{"compound": "IrCo4Ag3", "space_group": "P3m1", "method": "HSE06", "computed band gap [eV]": 0.00}
{"compound": "Pt4Ag", "system": "(101) surface slab, ~10 Å thick ({531} of the parent cubic lattice), outermost Pt replaced by Pd", "method": "LDA", "computed band gap [eV]": 0.00}
{"compound": "Zr2CuSi4(001)", "space_group": "Cmcm", "system": "slab thickness = 5.5 Å", "method": "EV93", "computed band gap [eV]": 0.00}
{"compound": "RbAgO2(100)", "space_group": "C2/c", "system": "slab thickness = 16.3 Å", "method": "r2SCAN", "computed band gap [eV]": 0.82}
{"compound": "Mo5Ir4Ni", "space_group": "P4/mmm", "method": "HISS", "computed band gap [eV]": 0.00}
{"compound": "Sc2InN3", "space_group": "P4/nmm", "method": "HSE06", "computed band gap [eV]": 1.28}
{"compound": "half-Heusler TaIrGe(110)", "system": "slab thickness = 10.5 Å", "expt.": "bulk TaIrGe (cubic half-Heusler (LiAlSi-type), F-43m): band gap 1.64 eV (ceramic, 300 K, UV-vis diffuse reflectance)", "method": "HSE12s", "computed band gap [eV]": 0.00}
{"compound": "Fe7Co(11-20)", "space_group": "P-6m2", "system": "slab thickness = 6.1 Å", "method": "r2SCAN", "computed band gap [eV]": 0.00}
{"compound": "InAlBP3(010)", "space_group": "Imm2", "system": "slab thickness = 9.2 Å", "method": "HSEsol", "remark": "doubtful: the gap is so narrow that the bands may be crossed or inverted", "computed band gap [eV]": 0.13}
{"compound": "Mo3S5Te", "space_group": "Cm", "method": "HSE06+D3", "computed band gap [eV]": 1.46}
{"compound": "SnPb5O8", "space_group": "P2/m", "method": "r2SCAN", "computed band gap [eV]": 1.22}
{"compound": "Ni10AlGaAs2", "space_group": "I4/mmm", "method": "HSE06", "computed band gap [eV]": 0.00}
{"compound": "PtV2Te6", "space_group": "C2/m", "system": "atomically thin sheet, 1L nanosheet", "method": "HISS", "computed band gap [eV]": 0.00}
{"compound": "NbRhPt3", "space_group": "Cmcm", "system": "(001) surface, 5.8 Å film", "method": "PBEsol", "computed band gap [eV]": 0.00}
{"compound": "rock-salt AgBr", "space_group": "Fm-3m", "system": "(110) surface, 14.0 Å film", "expt.": "bulk AgBr (Fm-3m): band gap 2.5 eV (powder, UV-vis diffuse reflectance)", "method": "HSE06@PBE", "computed band gap [eV]": 2.03}
{"compound": "Zr3Pt2AuAl3(10-10)", "space_group": "P-62m", "system": "slab thickness = 11.8 Å", "method": "HSE12s", "computed band gap [eV]": 0.00}